DFT results

Co₅Ge₃La in Cmcm, no. 63 by r2SCAN meta-GGA => volume 15.1 Å3/atom
AuMg₂ in I4/mcm, no. 140 by r2SCAN meta-GGA => volume 20.0 Å3/atom [observed: AuMg2 (Pnma): volume 19.01 Å³/atom (diffraction)]
PbSc₂Te₄ in C2/m, no. 12 by r²SCAN+rVV10 => volume 32.6 Å3/atom
monocalcium silicate (CaSiO₃) in Pbca, no. 61 by r2SCAN meta-GGA => volume 12.6 Å3/atom [observed: CaSiO3 (P-1): volume 13.26 Å³/atom (diffraction)]
BaInO₃ in Pm3̄m, no. 221 by r2SCAN meta-GGA => volume 15.1 Å3/atom
PdSb₂Y₂ in P6₃mc, no. 186 by r²SCAN+rVV10 => volume 25.2 Å3/atom
Gd3MgO in Pm-3m by r2SCAN meta-GGA => volume 23.3 Å3/atom
lead(II) chromate (PbCrO₄) in P2₁/c, no. 14 by r2SCAN meta-GGA => volume 14.7 Å3/atom [observed: volume 14.67 Å³/atom (diffraction)]